Calculated properties

DFT-PBE predicts that a sheet of ReSTe (space group R3m) (3 layers) has a DOS near EF (about ±0.2 eV) of 0.837 states/eV per atom.

DFT-PBE gives GeSb2SeTe3 (space group R3m) a theoretical bandgap energy of 0.28 eV.

DFT-r2SCAN gives Nb substituting for W in WReO6 (space group P4/mmm) (1 out of 4) (remark: doubtful: it includes the strain energy of another functional's geometry) a substitution energy E_sub of -0.47 eV.

DFT-PBE gives D023 TiAl3 a cell length a of 3.898 Å, a unit cell dimension c of 16.67 Å, a crystal density of 3.378 g/cc, a ⟨dNN⟩ of 2.757 Å and a shortest nearest-neighbor distance of 2.756 Å. As measured, it has a = 5.435, c = 8.591 Å (TiAl3 type, face-centred tetragonal cell). As measured, TiAl3 (tetragonal, I4/mmm) has a density of 3.37 g/cm³.

DFT-PBEsol predicts that the MgScPtSi (10-10) surface (space group P6_3mc) (d_slab = 7.5 Å) has a γ_surf of 1.64 J/m².

DFT-r2SCAN gives the (111) surface of L12 MnPt3 (space group Pm-3m) (8.9 Å film) a magnetic moment per atom of 1.19 Bohr magnetons per atom.

DFT-PBEsol gives C substituting for N in B1 AlN (x_C = 6.25%) a cell length a of 4.060 Å, an average distance from the dopant site to its 6 nearest neighbors of 2.028 Å and a relative change in volume per atom of 1.078 %.

DFT-PBEsol predicts that the HfTiO4 (100) surface (space group P-42_1m) (d_slab = 7.1 Å) has an IP of 7.64 eV.

PBE0@PBE gives the rock-salt TlBr (001) surface (space group Fm-3m) (d_slab = 6.8 Å) an IP of 6.54 eV.

DFT-PBE predicts that the zinc-blende InSb (110) surface (space group F-43m) (d_slab = 6.9 Å) (remark: doubtful: it includes the strain energy of another functional's geometry) has a γ_surf of 0.37 J/m².

DFT-PBEsol gives As substituting for Si in Si3Ge5 (space group P-43m) (1 in 12) a theoretical widest DOS gap near the Fermi level EF of 0.209 eV and a theoretical electronic gap between occupied and empty levels of 0.000 eV.

DFT-PBE predicts that Sc2GaAl (space group Cmmm) has a cell length a of 6.316 Å, a b-axis lattice constant of 7.680 Å, a unit cell dimension c of 3.160 Å, a crystal density of 4.044 g/cc, a ⟨dNN⟩ of 2.945 Å and an average distance between Sc and its 12 nearest neighbours of 3.017 Å.

DFT-PBEsol predicts that LaPt2Si2 (space group Cmme) has a DOS near EF (about ±0.4 eV) of 0.500 states/eV per atom.

DFT-PBE predicts that the β-ZrSi (001) surface (d_slab = 5.7 Å) has a work function of 3.79 eV.

SCAN gives P substituting for Se (site 1 of 5) in SnSSe (space group P3m1) (6.67% P) (remark: doubtful: the moment doesn't fit the electron count, so bands are partly filled on this k-mesh) a net spin magnetic moment per cell of 0.753 Bohr magnetons and a largest local spin magnetic moment μ_spin of 0.116 Bohr magnetons.

MACE-MPA-0+D3(BJ) (machine-learned potential) predicts that a nanosheet of In2SeS (space group Cm) (2L) has a cleaving energy of 0.31 J/m².

DFT-PBE predicts that the neutral Mg vacancy (site 2 of 2) in Mg4ZnO5 (space group R-3m) (40-site supercell, all Δμ = 0 relative to the elemental phases) has an E_form of 7.56 eV.

DFT-PBEsol gives the GaAl2N3 (11-20) surface (space group P3m1) (d_slab = 9.4 Å) an IP of 5.72 eV.

DFT-PBE predicts that the ZnO (100) surface (space group P4_2/mnm) (d_slab = 11.1 Å) (remark: doubtful: it includes the strain energy of another functional's geometry) has a γ_surf of 0.63 J/m².

DFT-PBEsol gives the BiAsO4 (001) surface (space group I4_1/a) (d_slab = 5.8 Å) a ⟨dNN⟩ of 1.830 Å, a distance between the top and bottom atomic planes of the slab of 4.639 Å and a shortest nearest-neighbor distance of 1.691 Å.

rigid-ion Morse (force field) predicts that ilmenite MgTiO3 has a V/N of 10.6 Å³ per atom. When it is measured, the volume is 10.26 Å³/atom (diffraction).

DFT-PBEsol gives Al substituting for Si (site 3 of 3) in HfSiC2 (space group P3m1) (1 out of 9) a cell length a of 3.297 Å, a unit cell dimension c of 16.64 Å, an average distance from the dopant site to its 4 nearest neighbors of 2.079 Å and a relative change in volume per atom of 0.934 %.

DFT (LDA) gives Pt2SSe3 (space group P3m1) a DOS near EF (about ±0.4 eV) of 0.251 states/eV per atom.

vdW-DF-cx gives the neutral Ru vacancy (site 2 of 2) in ScRu2 (space group P6_3/mmc) (simulation box of 36 atoms) a DOS near EF (about ±0.4 eV) of 1.061 states/eV per atom.